{"formula": "suolunite (Ca2Si2O5(OH)2·H2O)", "xc": "DFT (r2SCAN)", "volume per atom [Å^3/atom]": 10.2, "experiment": "volume 10.29 Å³/atom (diffraction)"}